Task: estimate the r2SCANh+SOC result for BaAg₂SiSTe₃ in Cm.
Answer: atomic volume 30.3 Å³/atom

Q: What does DFT-HSE06 give for Nb₅Mn in Cmmm?
A: The softest optical mode frequency at q = 0 (negative if unstable) is 120.4 cm^-1.

Q: What does HSE06+D3 give for bismuthinite (Bi₂S₃) (remark: without LO-TO splitting)?
A: The top zone-centre optical mode is 315 cm^-1.

Task: estimate the DFT-PBEsol result for Cd₃ZnO₄ in P4̄3m (biaxially strained by +0.5% in the (110) plane).
Answer: atomic volume 14.9 Å³/atom

Task: estimate the DFT-r2SCAN result for BaPdO3 in P63mc (+2.4% uniaxial strain along [11-20]) (remark: without LO-TO splitting).
Answer: top zone-centre optical mode 603 cm^-1

Task: estimate the DFT-HSE06 result for Pb₂MgSnSe₄ in P2/m.
Answer: atomic volume 26.7 Å³/atom

Q: What does HLE16 give for MgCd₂S₃ in P3m1?
A: The direction-averaged optical dielectric constant is 3.924 and the long-wavelength refractive index n_∞ averaged over polarisation directions is 1.981.

Q: What does GLLB-SC give for MgZn2S2Te in Imm2?
A: The conduction-band effective mass is 0.21 m_0.

Q: What does DFT-r2SCAN give for Ga₂Al₅As₇ in R3m?
A: The E_form is -0.58 eV atom⁻¹.

Q: What does CHGNet 0.3.0 (machine-learned potential) give for FeCuN in P4/nmm (12 GPa) (remark: without LO-TO splitting)?
A: The top zone-centre optical mode is 457 cm^-1.

Task: estimate the MS-B86bl result for cotunnite HfO₂ in Pnma (biaxially strained by -1.2% in the (001) plane).
Answer: calculated lowest direct band-gap energy E_dir 3.663 eV
Experiment gives unstrained HfO2 (monoclinic, P21/c) a smallest direct gap of 5.61 eV (powder, 300 K, diffuse reflectance).

Q: What does WC give for TiAuIn in F4̄3m (biaxially strained by +3% in the (001) plane)?
A: The atomic volume is 21.1 Å³/atom.